compound; symmetry; theory; volume [Å³ per atom]; measured
Ca4N4Ti; P-1, no. 2; DFT-HSE06; 16; volume = 15.77 Å³/atom (diffraction)